Simulation summary

At the r2SCAN+rVV10 level, UOF2 (No. 194) shows a net spin moment of 0.00 μB per atom.

At the r2SCAN+D4 level, PCl3 (P-1) shows a density of 2.02 g cm⁻³.

According to r2SCAN+U, Li2MnSiO4 (P1) has a density of 3.15 g cm⁻³ and a formation energy ΔEcp relative to the most competing phases of 22 meV per atom.

At the r2SCAN+U level, BaFe4O7 (No. 163) shows a largest site-resolved magnetic moment of 3.95 μ_B, a magnetisation μ0M of 0.00 T and an energy of the lowest non-ferromagnetic order relative to the ferromagnetic state of -280 meV per magnetic atom.

According to r2SCAN+U, Cr3TeBr7 (No. 156) has a theoretical energy band gap of 1.76 eV.

According to r²SCAN, RbKCdBr4 (Cmcm) has a density of 3.23 g cm⁻³ and an E_coh of 2.71 eV per atom.

According to r2SCAN+D4, AgHgSI (Pmma) has a net spin moment of 0.00 μB per atom.

At the r²SCAN level, Ca2MnOsO6 (No. 14) shows a density of 6.26 g cm⁻³, a formation energy ΔEcp relative to the most competing phases of 4 meV per atom, an E_coh of 5.59 eV per atom and a total density of states (TDOS) at EF of 0.13 per eV per atom.

At the GGA-PBE level, BaOs2Ge2 (No. 139) shows a formation enthalpy of -0.14 eV per atom.

At the r2SCAN+U+rVV10 level, MnVI5 (No. 2) shows an atomic volume of 34.8 Å³/atom.

At the r2SCAN+U level, MnCrCl6 (No. 5) shows a formation enthalpy of -1.32 eV per atom.

At the DD-RSH-CAM level, K3BP2 (No. 15) shows a theoretical excess of the smallest direct bandgap over the fundamental bandgap at the DD-RSH-CAM level of 0.20 eV.

According to HSE, RbAcHgTe3 (No. 63) has a theoretical energy band gap of 1.77 eV.

According to r2SCAN+U, Ca3EuN2H2 (R3m) has an energy of the trivalent state relative to the divalent state of 0.47 eV per ion and a volume contraction on going from the divalent to the trivalent state of 3.8 %.

At the HSE level, BaSrS4 (P4/nbm) shows a theoretical energy band gap of 2.39 eV.

According to r2SCAN+U+rVV10, K2Mn5Cl12 (No. 2) has a theoretical minimum direct energy gap of 4.32 eV.

According to r²SCAN, CrMn3Sb4 (No. 10) has an atomic volume of 21.7 Å³/atom.

At the the learned potential PET-MAD, at its own relaxed structure and not DFT's level, Sc16Ge7C6 (No. 99) shows a V0 (MLIP-relaxed structure) of 17.61 Å³/atom, a MLFF-predicted E_form after MLFF relaxation of -0.715 eV per atom and a formation energy with respect to competing phases, with relaxations and energies from the same ML interatomic potential of 142 meV per atom.

At the HSE level, Bi3Te3Cl2F (No. 157) shows a theoretical minimum direct energy gap of 1.94 eV and a theoretical Eg^SOC of 0.95 eV.

At the r²SCAN level, HfAg (No. 129) shows a formation enthalpy of -0.11 eV per atom.

At the an optimally tuned hybrid (PBE-based, with a spin-orbit correction) level, RbTaO3 (Pm-3m) shows a theoretical Eg^dir − Eg (optimally tuned hybrid) of 0.39 eV.

At the r²SCAN level, RbTi(SO4)2 (C2/m) shows a formation enthalpy of -2.01 eV per atom.

According to r²SCAN, Ba3NiFe2O9 (No. 194) has an atomic volume of 12.5 Å³/atom.

According to r²SCAN, NbFeB (No. 189) has an atomic volume of 11.1 Å³/atom. Measurements on it find a volume of 11.22 Å³/atom (diffraction).